Calculated properties

trigonal GaInN3Sc [P3m1, trigonal], -0.75% uniaxial strain along [0001] by DFT (PBEsol) => volume 11 Å³ per atom
CaAgZnSi2 [I-4m2], +3% biaxial strain in the (001) plane, other dimensions held by HSE06 hybrid DFT (remark: without LO-TO splitting) => top optical phonon 438 cm⁻¹
monoclinic BiNa2S4Sc [P2/m, monoclinic] by DFT-LDA => computed band gap 1.6 eV
Y2TeSeF2 [C2/m], +1% biaxial strain in the (010) plane, other dimensions held by r2SCAN meta-GGA (remark: doubtful) => static permittivity 20
hexagonal Pt3Si2Sr [P6/mmm, hexagonal] by DFT (PBEsol) => energy of formation -0.9 eV per atom
tetragonal CaO2SSi [P4mm, tetragonal] by SevenNet-l3i5 (machine-learned potential) => volume 13 Å³ per atom
tetragonal ordered ZnSe0.25Te0.75 [P4/mmm, tetragonal] by HISS => volume 22 Å³ per atom
3R-MoSe2 [R3m], -2% uniaxial strain along [11-20] by AK13 => computed smallest direct gap 1.625 eV [lab value: unstrained MoSe2 (2H, P63/mmc): smallest direct gap = 1.6 eV]
monoclinic BaN2S2Sr4 [C2/m, monoclinic] by r2SCAN meta-GGA => density 4.093 g/cm³, mean distance to the nearest neighbour 2.665 Å, lattice constant a 13.95 Å, lattice constant b 5.034 Å, β of the conventional cell 125.2 °, mean distance from Sr to its 3 nearest neighbours 2.693 Å
orthorhombic AlB2N3 [Imm2, orthorhombic] by DFT (PBEsol) => volume 7 Å³ per atom
akimotoite (MgSiO3) [R-3] by vdW-DF2 => volume 9 Å³ per atom [lab value: volume = 8.75 Å³/atom (diffraction)]
tetragonal Al4Li3SiSr2 [P-4m2, tetragonal] by HSE06 hybrid DFT (remark: doubtful: it includes the strain energy of another functional's geometry) => energy of formation -0.1 eV per atom
GeSiC [P3m1], -2% uniaxial strain along [0001] by mBEEF => density of states within about 0.2 eV of the Fermi level 0.166 states/eV per atom
IrTiCu6 [P4/mmm] by DFT (PBEsol) => elastic constant C33 198.7 GPa, elastic constant C44 87.11 GPa, Poisson's ratio (Hill average) 0.383, longitudinal speed of sound in a polycrystal 4.825 km/s, transverse speed of sound in a polycrystal 2.101 km/s, elastic Debye temperature 305.5 K
trigonal C5Nb2Si3 [P3m1, trigonal] by DFT-LDA (remark: doubtful: it includes the strain energy of another functional's geometry) => energy of formation 0.1 eV per atom
tetragonal Au8Ni [I4/mmm, tetragonal] by SOGGA => volume 16 Å³ per atom
Sb2SnSe5 [P1] by rVV10 => lowest optical phonon at the zone centre (negative if imaginary) 33.38 cm⁻¹
BaCoAsO6 [P312] by SOGGA => bulk modulus 110 GPa
rhombohedral ordered GaP0.6Sb0.4 [R3m, rhombohedral], +2% biaxial strain in the (11-20) plane by r2SCAN meta-GGA => energy relative to the unstrained cell 8.306 meV/atom, mean in-plane stress, positive in tension 2.840 GPa
tetragonal CuPt2W [P4/mmm, tetragonal], -0.75% biaxial strain in the (100) plane by TM => volume 14 Å³ per atom
YScGaN3 [P3m1] by r2SCAN meta-GGA => mean electron mass 0.38 electron masses
monoclinic Ag4STe3Zr [Cm, monoclinic], on the lattice of Ag4TiTe3S by HSE06 hybrid DFT => computed band gap 2.1 eV
tetragonal KLiNaSe4V [I-4, tetragonal] by DFT (PBEsol) => volume 27 Å³ per atom
hexagonal AuKTe [P6_3/mmc, hexagonal] by DFT (PBEsol) => density 6.557 g/cm³, mean distance to the nearest neighbour 3.008 Å, lattice constant a 4.666 Å, lattice constant c 9.770 Å, mean distance from the K site to its 12 nearest neighbours 3.636 Å [lab value: a = 4.646, c = 9.744 Å (diffraction)]